With DFT (LDA), we obtain for neutral H_i in Ga4ZnIr in #140 (24-atom cell) a density of electronic states g(E) within roughly 0.4 eV on either side of the Fermi level of 0.371 states/eV per atom. With DFT-r2SCAN, we obtain for Pb substituting for As in Y5As3 in P-31m (1 in 18) a substitution energy of 1.78 eV. Calculations on TiCuAl2 in R-3m with EAM (force field) yield a minimum optical phonon frequency ω_min at the Γ point (imaginary modes negative) of 37.87 1/cm. With Hartree-Fock, we obtain for NiBr2 in #14 a computed bandgap energy of 12.77 eV. In experiments on NiBr2 (phase not stated), the band gap is 3.5 eV (charge-transfer gap). Calculations on the ZnAu4LaMg2(11-20) surface in #166 (9.0 Å film) with DFT-r2SCAN yield an average nearest-neighbour interatomic distance of 2.760 Å, a film thickness measured between the outermost atomic centers of 6.890 Å and a closest atom–atom distance of 2.667 Å. Calculations on the Cs2PoCl2Br4(101) surface in #139 (12.5 Å film) with HISS+SOC (remark: doubtful: it includes the strain energy of another functional's geometry) yield a specific surface energy of 0.05 J/m^2. With PET-OMAD-S (machine-learned potential), we obtain for AgScSr2Te4 in #10 a θD^el of 204.1 K. Calculations on a sheet of HfNbS2Te2 in P2/m (2 layers) with rVV10 yield a density of electronic states g(E) within roughly 0.2 eV on either side of the Fermi level of 0.595 states/eV per atom. With DFT-PBEsol, we obtain for RbErO2 in R-3m a highest spin magnetic moment among all atomic sites of 2.858 Bohr magnetons. Calculations on Mo_Cu in tetragonal spinel GeCu2O4 (1 in 8) with DFT-r2SCAN (remark: doubtful) yield a substitution energy of -1.12 eV. Calculations on the Zn5Pd4Rh(101) surface in #123 (5.9 Å film) with DFT-PBEsol yield a work function Φ of 4.39 eV. Calculations on Ge_Si (next to 3 Fe) in FeZr3Si3 in #12 (1 in 18) with PET-OMat-S (machine-learned potential) yield a substitution energy of 0.63 eV. With DFT-HSE06, we obtain for the (110) surface of Ni5Ge in Cmme (6.0 Å film) a computed bandgap energy of 0.00 eV. Calculations on Ga6S6Te2Se in #12 with DFT (LDA) (remark: doubtful: it includes the strain energy of another functional's geometry) yield a formation enthalpy of -0.51 eV atom⁻¹. With PET-MAD-S 1.6 (machine-learned potential), we obtain for SnCuY3SeS6 in #1 (close pair) a binding energy Eb of the defect pair (negative for attraction) of -0.157 eV. Calculations on a neutral vanadium self-interstitial in TlGeVCl6 in #149 (27-atom cell) with DFT-HSE06 yield a computed largest energy gap near the Fermi level of 2.270 eV, a computed ε(lowest unoccupied) − ε(highest occupied) of 0.252 eV, a net spin magnetisation per cell of 11 Bohr magnetons and a highest spin magnetic moment among all atomic sites of 2.567 Bohr magnetons. With HSE12, we obtain for the Ir2Cr(001) surface in #63 (10.6 Å film) a work function Φ of 5.16 eV. Calculations on TiCdTl2O4 in #82 with HSE06+BSE yield a median optical transition energy E_med of 5.394 eV. With optB88-vdW, we obtain for Mn_Zr in rock salt ZrC in #225 (1 in 16) a density of electronic states g(E) within roughly 0.4 eV on either side of the Fermi level of 0.172 states/eV per atom, a spin polarization near the Fermi level of 0.30 %, a net spin magnetisation per cell of 2.794 Bohr magnetons and a highest spin magnetic moment among all atomic sites of 2.590 Bohr magnetons. With r2SCAN+D3(BJ), we obtain for a free-standing 2D crystal of ordered In0.5Ga0.5S0.5Te0.5 in #160 (1 layer) an average nearest-neighbour interatomic distance of 2.588 Å, a geometric thickness (center to center of the outermost atoms) of 5.004 Å and a unit-cell edge length a of 3.986 Å. Calculations on neutral V_Hg (site 3 of 7) in ordered Cd0.125Hg0.875S0.5Se0.5 in #6 (32-atom cell) with DFT-r2SCAN yield a computed ε(lowest unoccupied) − ε(highest occupied) of 0.000 eV. Calculations on vanadium substituting for Si in monoclinic Cu2SiS3 in #9 (25% V) with DFT-r2SCAN (remark: doubtful) yield a computed largest energy gap near the Fermi level of 0.506 eV. In experiments on undoped Cu2SiS3 (Cc), the band gap is 2.56 eV (powder). With DFT-PBEsol, we obtain for Ge_Sb in InCu4Sb in #216 (1 in 4) a computed ε(lowest unoccupied) − ε(highest occupied) of 0.000 eV. Calculations on Al_Mo in MoNbSi2C4 in #156 (1 in 4) with PBEsol+DMFT yield a largest lasting magnetic moment of any d shell in the paramagnetic regime of 0.225 Bohr magnetons and a maximum short-time (τ = 0) d-shell moment of 1.744 Bohr magnetons.